Computed values

MACE-MPA-0 (machine-learned potential) predicts that Ti2Nb2MoC5 (R-3m) has a VRH shear modulus G of 178.0 GPa, an E_VRH of 446.4 GPa, an elastic stiffness coefficient c11 of 521.8 GPa, an elastic stiffness coefficient c12 of 166.6 GPa, an elastic stiffness coefficient c13 of 213.4 GPa and an elastic stiffness coefficient c33 of 490.6 GPa. r2SCAN meta-GGA predicts that ordered MoSe1.5Te0.5 (P3m1) (under biaxial strain of +1.5% in the (0001) plane, other dimensions fixed) has an electron band mass of 0.71 m_e. DFT (PBEsol) gives In2Ga2SbBi3 (Pm) (-2.4% biaxial strain in the (001) plane) a total energy per atom referenced to zero strain of 2.134 meV per atom and a mean in-plane stress σ_∥ (positive = tensile) of -0.712 GPa. DFT (PBE) gives PtNiGeSi (P21) a V/N of 14 Å³/atom. PET-OMAD-S (machine-learned potential) gives ZrSnHf2Si2O12 (C2) (-1% uniaxial strain along [010]) a total energy per atom referenced to zero strain of 0.260 meV per atom and an axial stress under uniaxial loading (tensile positive) of -0.391 GPa. rev-vdW-DF2 gives HfMoSe3Te (P3m1) (+2% isotropic strain within the (0001) plane) a strain along the (0001) plane normal of -1.017 %. PBEsol+D3(BJ) gives antifluorite lithium telluride (remark: without LO-TO splitting) an ω_max(Γ) of 350 cm-1. SevenNet-l3i5 (machine-learned potential) predicts that HCrO2 (Pm) (+1.2% strain applied along the [001] axis) has a V/N of 9 Å³/atom. Experimentally, unstrained HCrO2 (Pmn21) has a volume of 7.82 Å³/atom (diffraction). r²SCAN+D3(BJ)-ATM predicts that LiAg3O2 (R-3m) has a lowest optical phonon frequency at Γ (imaginary shown as negative) of 39.80 cm-1. MACE-MPA-0 (machine-learned potential) gives MgGe2O4 (Imma) a lowest optical phonon frequency at Γ (imaginary shown as negative) of 128.8 cm-1. DFT (PBEsol) gives cubic BaMoO3 (-1% isotropic strain within the (110) plane) a mass density of 7.295 g/cm³, a nearest-neighbor distance averaged over all atoms of 2.160 Å, a shortest center-to-vertex distance in the O coordination polyhedron of 1.988 Å, a longest O bond length in the first coordination shell of 2.007 Å and a strain along the (110) plane normal of 0.884 %. Experimentally, unstrained BaMoO3 (cubic perovskite, Pm-3m) has a density of 7.08 g/cm³ (theoretical density). revTPSS gives CoNiSi (P3m1) (on the lattice of PtNiSi) a theoretical band-gap energy of 0.0 eV. DFT (PBEsol) predicts that NbP (I41md) (-1.5% biaxial strain in the (110) plane) has a unit-cell parameter a of 3.304 Å, a cell parameter along the c axis of 11.13 Å, a mass density of 6.773 g/cm³, a nearest-neighbor distance averaged over all atoms of 2.484 Å, a shortest center-to-vertex distance in the P coordination polyhedron of 2.484 Å and a longest P bond length in the first coordination shell of 2.531 Å. When unstrained NbP (I41md) is measured, a = 3.332 Å. When unstrained NbP (tetragonal, I41md) is measured, the density is 6.54 g/cm³ (theoretical density). PET-OMat-S (machine-learned potential) predicts that AuZn3 (R-3m) (remark: without LO-TO splitting) has an ω_max(Γ) of 184 cm-1. revPBE predicts that NaCrSSe (R3m) has an electron band mass of 0.46 m_e. SevenNet-0 (machine-learned potential) predicts that V2C (divanadium carbide) (Fd-3m) has a VRH shear modulus G of 74.38 GPa, an E_VRH of 199.8 GPa, an elastic stiffness coefficient c11 of 287.8 GPa, an elastic stiffness coefficient c12 of 174.1 GPa and an elastic stiffness coefficient c44 of 89.04 GPa. DFT (PBE) gives IrNiGe2 (Pmn21) (remark: doubtful) an electronic density of states near the Fermi level (within about 0.2 eV) of 0.193 states/eV per atom. r²SCAN+D3(BJ)-ATM gives La2TiGaO6 (P4/mmm) (20 GPa) (remark: doubtful) an electronic density of states at the Fermi level N(E_F) of 0.272 states/eV per atom and a spin polarisation in the vicinity of the Fermi level of 64.95 %. PBE+SOC gives inverse perovskite Ba3PbO (under biaxial strain of -2.4% in the (001) plane, other dimensions fixed) a theoretical band-gap energy of 0.0 eV. r2SCAN meta-GGA gives a 2D sheet of TaSe2 (tantalum diselenide) (+2.4% equibiaxial in-plane strain) a work function of 5.6 eV. SevenNet-0 (machine-learned potential) predicts that FeNiB2 (Pmn21) (-2% isotropic strain within the (001) plane) has a total energy per atom referenced to zero strain of 6.117 meV per atom and a mean in-plane stress σ_∥ (positive = tensile) of -6.317 GPa. r2SCAN meta-GGA gives Mn3SnN (R-3m) a magnetic moment per atom of 0.0 μ_B/atom. Measurements on Mn3SnN (perovskite, Pm-3m) find a saturation moment per atom of 0.396 μB (ferromagnetic, per Mn atom). DFT (PBEsol) predicts that Ba2ZnWO6 (barium zinc tungstate) (Fm-3m) (-2.4% strain applied along the [110] axis) (remark: without LO-TO splitting) has an ω_max(Γ) of 821 cm-1. In the lab, unstrained Ba2ZnWO6 (Fm-3m) shows a highest zone-centre phonon of 822 cm⁻¹ (powder, Raman). r2SCAN meta-GGA gives BePbSSe (P3m1) a theoretical lowest direct bandgap of 0.904 eV.